{"compound": "tetragonal GeHfSe", "space_group": "P4/nmm", "method": "hybrid DFT (HSE06)", "V/N [A^3/atom]": 18.7, "experimental value": "volume = 18.61 Å³/atom (diffraction)"}